## monoclinic Nd$_2$Ti$_2$O$_7$ [P2$_1$, #4], cell and ions relaxed in r2SCAN+rVV10
r2SCAN meta-GGA results
electronic permittivity: 5.11

## B2 LuIr
r2SCAN, corrected for spin-orbit coupling results
formation energy: -1.0 eV per atom
measured: formation enthalpy = -171 kJ/mol (298 K, high temperature calorimetry)

## RbClO$_3$ [R3m, #160]
r2SCAN+D3 results
remark: the highest of several in any direction
LO phonon at Γ: 1024 cm⁻¹

## reedmergnerite (NaSi$_3$BO$_8$)
r2SCAN+D3 results
formation energy: -2.9 eV per atom

## lawrencite (FeCl$_2$) [R$\bar{3}$m, #166]
revPBE results
remark: it relaxed far from the starting structure
spin moment of Fe: 3.52 μB
measured: ordered moment = 4.2 μB (for Fe, 4.2 K)

## EuIrGe$_3$ [I4mm, #107]
r2SCAN meta-GGA results
cohesive energy: 4.83 eV per atom

## Pb$_4$V$_2$O$_4$(Se$_2$O$_5$)(SeO$_3$)$_4$ [Fdd2, #43]
BLYP results
volume: 18 Å³ per atom
measured: volume = 15.07 Å³/atom (296 K, diffraction)

## hexagonal perovskite Ba$_5$Nb$_4$O$_{15}$
DFT (PBEsol) results
volume: 14 Å³ per atom
measured: volume = 14.28 Å³/atom (298 K, diffraction)

## Cs$_2$HfF$_6$ [P$\bar{3}$m1, #164]
optB86b-vdW results
remark: without LO-TO splitting
highest zone-center phonon: 575 cm⁻¹

## L12 LiAl$_3$
r2SCAN+D4 results
lattice constant a: 3.986 Å
measured: a = 4.01 Å (δ' (L1_2), precipitate in Al-Li alloys)

## Sr$_2$SnSe$_5$ [P2$_1$2$_1$2, #18]
LAK results
formation energy: -1.3 eV per atom

## rock salt NiO
PBE0 results
lattice constant a: 4.175 Å
measured: a = 4.168 Å (298 K)